Calculated properties

formula	space group	case	experiment	method	remark	result
KCr3O8	P21/c	-	KCr3O8 (C2/m): volume 14.85 Å³/atom (diffraction)	r²SCAN+U	-	volume 14.2 Å³/atom
orthorhombic CuGeO3	Pmma	-	volume 11.95 Å³/atom (diffraction)	r²SCAN	-	volume 12.2 Å³/atom
Pd2AuGaO5	P21/m	-	-	r²SCAN	-	volume 12.3 Å³/atom
ReW2CrBaNa3O12	P2/c	-	-	r²SCAN+U	-	formation energy -2.30 eV/atom
NbVS3	P-3c1	-	-	r²SCAN+rVV10	-	formation energy -1.36 eV/atom
MnFe3B2	Amm2	-	-	r²SCAN	-	shear modulus 137 GPa; Young's modulus 341 GPa
Ir2TiBa4O12	P63mc	-	-	r²SCAN	-	formation energy -2.27 eV/atom
FeTi15C16	Im-3m	-	-	r²SCAN	-	shear modulus 191 GPa; Young's modulus 461 GPa
LaTa4N4	I4/m	-	-	r²SCAN	-	net magnetic moment 0.00 μB/atom
Fe3LaCaO7	P21	-	-	r²SCAN	-	formation energy -2.37 eV/atom
BiPO4	P31m	(10-11) face	-	r²SCAN	perhaps lowered by a distortion	surface energy 0.22 J/m2
Sc2MnS4	Imma	-	Sc2MnS4 (cubic spinel, Fd-3m): ordered moment 5.27 μB (single crystal, for Mn, 1.38 K, single-crystal neutron diffraction refinement)	r²SCAN	-	largest atomic moment 4.34 μB; magnetisation 0.00 T; lead of parallel spins over the best other order -6 meV per magnetic atom
BeNi2Si2	P-3m1	-	-	r²SCAN	-	volume 11.2 Å³/atom
CuV	Pbcm	-	-	r²SCAN	-	net magnetic moment 0.00 μB/atom
Be2GeON2	Pmc21	-	-	r²SCAN	-	net magnetic moment 0.00 μB/atom
CoNiNa2O4	C2/c	(101) face	-	r²SCAN	-	surface energy 0.82 J/m2
cubic Ni4N	-	-	-	PBEsol	-	volume 9.9 Å³/atom
Rh3TaGe3	P63/mmc	-	-	r²SCAN	-	volume 16.3 Å³/atom
Mo4Al2O9	P-3c1	-	-	the RPA on the spins' coupling (on r²SCAN+U's orbitals)	-	lead of parallel spins by the RPA -660 meV per magnetic atom
SnSr3O4	P4/mmm	-	-	r²SCAN	-	computed least direct gap 0.24 eV
CuMn2	I4/mmm	-	-	r²SCAN	-	largest atomic moment 3.72 μB; magnetisation 0.00 T; size of the spin polarisation at Fermi level 0.00 %; lead of parallel spins over the best other order -329.3 meV per magnetic atom
Y5AsP3	Cm	-	-	r²SCAN	-	net magnetic moment 0.00 μB/atom
KTcO5As	C2/c	-	-	HSE06	-	computed least direct gap 2.50 eV
ReTa4Ba3O15	P4/mbm	(101) face	-	r²SCAN	-	surface energy 1.21 J/m2
Al4LaSi3	P-1	-	-	r²SCAN	-	density 3.17 g/cm³; energy above competing phases 81 meV/atom; cohesive energy 4.24 eV/atom; states at Fermi level 0.21 per eV per atom
LBO (LiB3O5)	-	-	density 2.474 g/cm³ (single crystal)	r²SCAN	-	density 2.48 g/cm³; energy above competing phases -2 meV/atom; cohesive energy 6.40 eV/atom
In2HfGeTe6	C2	-	-	r²SCAN+rVV10	-	density 6.27 g/cm³; energy above competing phases 171 meV/atom; cohesive energy 3.46 eV/atom
LiPN2	I-42d	temperature: 300	-	r²SCAN	-	lattice thermal conductivity along c at 300 K by the Boltzmann equation in r2SCAN 47.15 W/(m K)
Ga4Fe10V5Ge	I4/m	(310) face	-	r²SCAN	-	surface energy 2.31 J/m2
InNiGe	F-43m	-	-	r²SCAN	-	density 7.84 g/cm³; energy above competing phases 54 meV/atom; cohesive energy 3.78 eV/atom; states at Fermi level 0.35 per eV per atom
MnSiO3	R-3	transition: Néel	MnSiO3 (rhodonite, P-1): Néel temperature 7 K	HSE06 fit to orders, Monte Carlo	-	Néel temperature by the fit to orders in HSE06 157 K
BaCoN	Cmcm	-	-	r²SCAN	-	volume 20.6 Å³/atom